Computed values

1. BiAgP₂Se₆ (space group R3̄, #148): rev-vdW-DF2 unit-cell parameter a 6.689 Å, unit-cell edge length c 39.579 Å; vs experiment: a = 6.652, c = 39.615 Å (single crystal, 298 K, single-crystal X-ray diffraction)
2. Zn₂CaN₂ (space group P3̄m1, #164), geometry: r2SCAN: DD-r²SCANH with spin-orbit coupling computed smallest direct band-gap energy Eg,dir 2.08 eV; vs experiment: band gap 1.9 eV (crystalline Zn2CaN2, powder, 300 K, optical absorption)
3. body-centered cubic V: vdW-DF3-opt2 total magnetic moment per atom 0.00 μB per atom
4. chalcanthite (CuSO₄·5H₂O): PBEsol unit-cell parameter a 5.901 Å, unit-cell edge length c 10.943 Å, α 77.88 °, unit-cell angle β 82.20 °, unit-cell parameter γ 73.61 °; vs experiment: a = 5.968, b = 6.096, c = 10.637 Å (single crystal, 100 K, single-crystal X-ray diffraction, on the paper's own axes)